Simulation summary

1. Zr3ScS6 (space group C2/m): r2SCAN, from the optical spectrum ω_p,intra 3.91 eV
2. CrVO4-type GaPO4 (space group Cmcm): hybrid DFT (HSE06) calculated band gap 5.40 eV; vs experimental value: GaPO4 (P3121): band gap 7.1 eV
3. AuCs2 (space group I4/mmm): DFT (r2SCAN) average volume per atom 59.8 Å³/atom
4. Ca5P8 (space group C2/m): r2SCAN+rVV10 lowest optical phonon frequency at Γ 96 cm⁻¹, highest zone-centre vibrational frequency including the LO shift 499 cm⁻¹
5. Pd3MgCa2 (space group R-3m): DFT-PBEsol square-wire resistivity ρ (w = 8 nm, T = 300 K) 19.5 μΩ·cm
6. MgLi2GeS4 (space group I-4), start: r²SCAN: G0W0 from r2SCAN minimum direct G0W0 band gap (r2SCAN starting point) 5.11 eV, lowest direct bandgap relative to the fundamental bandgap (one-shot GW from r2SCAN) 0.11 eV
7. NbBa2KS4F2 (space group P-1): DD-r2SCANH with spin-orbit coupling calculated band gap 4.30 eV
8. Be16Hf6B7 (space group Fm-3m): DFT (r2SCAN) average volume per atom 9.7 Å³/atom
9. Ce4N4Te3 (space group Amm2): r2SCAN with independent particles and r2SCAN's gap, where absorption reaches 1 per μm (remark: by direct transitions alone, 0.03 eV above the indirect gap) photon energy at which the absorption coefficient reaches 1 μm⁻¹ 0.30 eV
10. CaSbO2I (space group I4mm): DFT (r2SCAN) magnetization M 0.00 μB/atom
11. KH2Cl3 (space group Pmmn): r2SCAN+rVV10 calculated density 1.81 g/cc, energy relative to competing phases 18 meV atom⁻¹, atomization energy per atom 2.78 eV/atom
12. RhLi2As (space group F-43m): DFT (r2SCAN) (remark: metallic, and in good metals electrons carry most of the heat) Debye average elastic wave velocity (v_m) 2.62 km s⁻¹, highest acoustic velocity v_max over all propagation directions 5.60 km s⁻¹, min. single-crystal sound speed (all directions) 1.49 km s⁻¹, polycrystalline specific acoustic impedance ρv_L 30.2 MRayl, Cahill minimum thermal conductivity κ_min at 300 K 0.89 W/(m·K)